DFT results

Q: What does GGA-PBEsol give for full-Heusler Ni2HfSn in Fm-3m?
A: The longitudinal sound speed is 4.59 km/s, the transverse sound velocity is 2.15 km/s and the Debye temp. is 288 K.
As measured, it has a Debye temperature of 280 K (calorimetric, low-temperature specific heat).

Q: What does vdW-DF3-opt2 give for Ti2AlN MAX phase?
A: The longitudinal sound speed is 8.61 km/s, the transverse sound velocity is 5.27 km/s and the Debye temp. is 736 K.
When Ti2AlN (P63/mmc) is measured, the longitudinal speed of sound is 8700 m/s, or 8.7 km/s (211 MAX phase), the transverse speed of sound is 5328 m/s, or 5.328 km/s (211 MAX phase) and the Debye temperature is 600 K (211 MAX phase, diffraction).

Q: What does r²SCAN+D4 give for palladosilicide (palladium silicide)?
A: The longitudinal sound speed is 5.35 km/s, the transverse sound velocity is 2.43 km/s and the Debye temp. is 329 K.
In experiments on Pd2Si (P-62m), the Debye temperature is 337 K (calorimetric, low-temperature specific heat).

Task: estimate the r²SCAN+U result for rutile nickel(II) fluoride.
Answer: longitudinal sound speed 6.16 km/s, transverse sound velocity 2.99 km/s and Debye temp. 436 K
In experiments on it, the longitudinal speed of sound is 6.147 km/s (rutile, 300 K, isotropic Hill average from single-crystal elastic constants, ultrasonic pulse), the transverse speed of sound is 3.088 km/s (rutile, 300 K, isotropic Hill average from single-crystal elastic constants, ultrasonic pulse) and the Debye temperature is 459 K (single crystal, from elastic constants).

Q: What does PBE+D3 give for LaV2Al20 in Fd-3m?
A: The longitudinal sound speed is 7.34 km/s, the transverse sound velocity is 4.40 km/s and the Debye temp. is 572 K.
Experimentally, it has a Debye temperature of 525 K (CeCr2Al20-type cubic, ceramic, calorimetric, heat capacity).

Q: What does vdW-DF3-opt2 give for orthorhombic Cs2CuCl4 (cesium tetrachlorocuprate) in Pnma, no. 62?
A: The longitudinal sound speed is 2.56 km/s, the transverse sound velocity is 1.24 km/s and the Debye temp. is 129 K.

Task: estimate the GGA-PBEsol result for rock salt rubidium chloride.
Answer: longitudinal sound speed 3.11 km/s, transverse sound velocity 1.71 km/s and Debye temp. 167 K
Measurements on RbCl (Fm-3m) find a longitudinal speed of sound of 3.07 km/s (298 K), a transverse speed of sound of 1.65 km/s (298 K) and a Debye temperature of 168.9 K (from elastic constants, ultrasonic elastic constants at low temperature).

Q: What does rev-vdW-DF2 give for hexagonal PrNi5 in P6/mmm, no. 191?
A: The longitudinal sound speed is 5.23 km/s, the transverse sound velocity is 2.75 km/s and the Debye temp. is 379 K.
In the lab, it shows a Debye temperature of 230 K (hexagonal).